Simulation summary

crystal  symmetry  case  theory  result  experiment
rhombohedral Al6O  R-3m  Cl-for-O substitution, with 25% chlorine  r²SCAN  a-axis length 7.336 Å; cell parameter along the c axis 19.20 Å; doped-site bond distance d_avg, averaged over the 3 nearest neighbours 2.760 Å; per-atom volume change ΔV/V0 -0.738 %  -
hexagonal AgIn  P-6m2  -  PBE  a-axis length 3.260 Å; cell parameter along the c axis 4.655 Å; mass per unit volume 8.629 g/cm3; mean nearest-neighbor separation 2.994 Å; average distance from In to its 12 nearest neighbors 3.127 Å  -
boron monophosphide  -  Al-for-B substitution in a sheet, 1 out of 16  PBE  a-axis length 3.226 Å; thickness d from the bottommost to the topmost atom 1.733 Å; doped-site bond distance d_avg, averaged over the 3 nearest neighbours 2.234 Å; relative change in area per atom 0.535 %  -
Ti2CGa MAX phase  P6_3/mmc  -  r²SCAN  a-axis length 3.071 Å; cell parameter along the c axis 13.36 Å  a = 3.07, c = 13.52 Å (MAX phase)
hexagonal NbW2CN2  P-6m2  -  PBEsol  a-axis length 2.896 Å; cell parameter along the c axis 8.510 Å  -
CdO  Fm-3m  N substituting for O, 1 in 16  PBE  a-axis length 4.784 Å; doped-site bond distance d_avg, averaged over the 6 nearest neighbours 2.375 Å; per-atom volume change ΔV/V0 0.049 %  -
trigonal Cd2STe  P3m1  Al-for-Cd substitution (next to 1 S and 3 Te), with 12.5% aluminum  PBEsol  a-axis length 4.351 Å; cell parameter along the c axis 7.059 Å; doped-site bond distance d_avg, averaged over the 4 nearest neighbours 2.551 Å; per-atom volume change ΔV/V0 -0.308 %  -
tetragonal Ti3Ta3C4N2  P4mm  -  PBE  a-axis length 3.110 Å; cell parameter along the c axis 13.13 Å  -
hexagonal Mg2Zn  P-62m  -  PBE  a-axis length 5.350 Å; cell parameter along the c axis 4.763 Å; mass per unit volume 3.206 g/cm3; mean nearest-neighbor separation 2.963 Å; shortest interatomic distance 2.949 Å  -
rhombohedral Bi3Se4  R-3m  -  PBE+D3(BJ)  a-axis length 4.325 Å; cell parameter along the c axis 36.76 Å; mass per unit volume 7.889 g/cm3; mean nearest-neighbor separation 2.912 Å; average layer spacing d_avg 12.25 Å  a = 4.29, c = 41.1 Å
trigonal CdHgSSe  P3m1  -  PBE  a-axis length 4.307 Å; cell parameter along the c axis 7.048 Å; mass per unit volume 6.219 g/cm3; mean nearest-neighbor separation 2.617 Å; average distance from Se to its 4 nearest neighbors 2.684 Å  -
chalcopyrite lithium indium disulfide  -  -  r²SCAN  a-axis length 5.699 Å; cell parameter along the c axis 11.22 Å  -
trigonal SnSi3Ge4  P3m1  -  PBEsol  a-axis length 4.009 Å; cell parameter along the c axis 13.25 Å  -
rhombohedral In4Al4P4Sb3As  R3m  Mg-for-In substitution (next to 3 P and 1 Sb), 1 out of 8  PBE  a-axis length 8.499 Å; cell parameter along the c axis 20.91 Å; doped-site bond distance d_avg, averaged over the 4 nearest neighbours 2.605 Å; per-atom volume change ΔV/V0 -0.417 %  -
tetragonal Mg3ZnO4  P4/mmm  -  PBEsol  a-axis length 2.991 Å; cell parameter along the c axis 8.449 Å; mass per unit volume 4.443 g/cm3; mean nearest-neighbor separation 2.103 Å; shortest interatomic distance 2.095 Å  -
trigonal ZrTiS3Se  P3m1  P-for-S substitution (site 3 of 3), 1 out of 12  PBE+D3(BJ)  a-axis length 3.534 Å; cell parameter along the c axis 11.31 Å; doped-site bond distance d_avg, averaged over the 3 nearest neighbours 2.430 Å; per-atom volume change ΔV/V0 -1.092 %  -
fluorite-type nickel disilicide  -  -  r²SCAN  a-axis length 5.388 Å  a = 5.395 Å (fluorite)
hexagonal Be2YN2Br  P-6m2  Se-for-Br substitution, 1 out of 4  r²SCAN  a-axis length 3.108 Å; cell parameter along the c axis 8.845 Å; doped-site bond distance d_avg, averaged over the 2 nearest neighbours 2.203 Å; per-atom volume change ΔV/V0 -1.462 %  -
tetragonal ZrHfO4  P-4m2  In-for-Hf substitution, 1 out of 4  PBEsol  a-axis length 3.604 Å; cell parameter along the c axis 5.142 Å; doped-site bond distance d_avg, averaged over the 4 nearest neighbours 2.116 Å; per-atom volume change ΔV/V0 1.758 %  -
trigonal cadmium monosulfide  P-3m1  Sb-for-Cd substitution, 1 out of 18  PBE  a-axis length 3.877 Å; cell parameter along the c axis 6.537 Å; doped-site bond distance d_avg, averaged over the 6 nearest neighbours 2.776 Å; per-atom volume change ΔV/V0 1.357 %  -
SrAu2O4  I41/a  -  PBEsol  a-axis length 6.177 Å; cell parameter along the c axis 10.15 Å; mass per unit volume 9.357 g/cm3; mean nearest-neighbor separation 2.085 Å; average distance from Sr to its 8 nearest neighbors 2.605 Å  a = 6.183, c = 10.17 Å (powder X-ray diffraction)
hexagonal HfZrN2  P-6m2  O-for-N substitution, 1 out of 18  PBE  a-axis length 3.169 Å; cell parameter along the c axis 5.478 Å; doped-site bond distance d_avg, averaged over the 6 nearest neighbours 2.323 Å; per-atom volume change ΔV/V0 0.057 %  -
monoclinic TiMoIr3Co3  Pm  -  PBE  a-axis length 5.331 Å; lattice parameter b 4.263 Å; cell parameter along the c axis 5.338 Å; conventional-cell β 119.7 degrees  -
rhombohedral nickelous oxide  R-3m  N-for-O substitution, 1 out of 14  PBEsol  a-axis length 2.915 Å; cell parameter along the c axis 7.077 Å; doped-site bond distance d_avg, averaged over the 6 nearest neighbours 1.950 Å; per-atom volume change ΔV/V0 -0.710 %  -